Simulation summary

Formula & Symmetry & Case & Theory & Cell volume per atom [Å³/atom] & experiment \\
\hline
Zr5Ta & P-62m & - & HSE06 & 22.5 & - \\
TaWNb2P4 & Fmm2 & - & LDA & 15.1 & - \\
KYO2 & P63/mmc & - & r²SCAN+D3(BJ)-ATM & 15.9 & - \\
KLiZrF6 & P312 & - & PBEsol & 16.1 & - \\
Li2HfZn3 & P4/mmm & - & PBEsol & 15.0 & - \\
Zr3C2N & P-3m1 & - & r2SCAN & 12.8 & - \\
CrB-type TaB & - & ε_biax = +1.6% in the (001) plane & HSEsol & 11.3 & unstrained TaB (Cmcm): volume = 11.21 Å³/atom (diffraction) \\
cubic TiS2 & - & - & SevenNet-0 (machine-learned potential) & 19.7 & TiS2 (C2/m): volume = 39.12 Å³/atom (diffraction) \\
W3Si4 & I4/mmm & - & r²SCAN+rVV10+SOC & 13.7 & - \\
MgYRhCu & F-43m & - & LDA & 16.9 & - \\
Cd2HfSnO6 & R3 & - & HSE06 & 12.6 & - \\
NbVAu2 & P4/mmm & ε_biax = -0.75% in the (110) plane & HSE06 & 16.2 & - \\
Si2C3 & I-4m2 & - & PET-OMat-S (machine-learned potential) & 9.5 & - \\
Mg2La3Ag & P4/mmm & - & HSE06 & 30.3 & - \\
Ba3PCl3 & Pm-3m & - & r2SCAN & 37.3 & - \\
δ′-NbN & - & - & PET-OMat-S (machine-learned potential) & 10.9 & volume = 10.55 Å³/atom (diffraction) \\
CaY3Pt4Mg2 & C2 & - & PET-OMAD-S (machine-learned potential) & 21.1 & - \\
CGeSi3 & R3m & - & GFN1-xTB (tight binding) & 17.9 & - \\
BeMgSn2As4 & I-42m & - & rVV10 & 25.8 & - \\
CaMnSn & P4/nmm & - & PBEsol & 23.5 & volume = 25.13 Å³/atom (diffraction) \\
FePb2 & I4/mcm & - & PET-OMat-S (machine-learned potential) & 22.7 & - \\
Ca3Mg2Al & P4/mmm & - & HSE06 & 29.5 & - \\
RuPtO4 & Cmmm & - & HSEsol & 10.2 & - \\
ordered AlP0.6Sb0.4 & R3m & - & PBEsol & 23.7 & - \\
SrAgZnGe2 & I-4m2 & - & optPBE-vdW & 21.8 & - \\
FeSi & Pm-3m & - & HSE12s & 9.8 & - \\
In4AlP5 & Imm2 & - & PBEsol & 24.3 & - \\
La2ZnPdO6 & R-3 & - & r2SCAN & 12.4 & - \\
ordered Pb2PI0.5Br0.5 & P2/m & - & HSE06 & 30.8 & - \\
ordered Sn0.5Ge2.5C & Cmm2 & - & r2SCAN & 18.1 & - \\
AlN & F-43m & at 4 GPa & MEAM (force field) & 10.2 & AlN (P63mc) at ambient pressure: volume = 10.43 Å³/atom (diffraction) \\
rhombohedral LaAlO3 & - & ε_biax = -3% in the (0001) plane & SG4 & 10.3 & unstrained LaAlO3 (R-3c): volume = 11.05 Å³/atom (diffraction) \\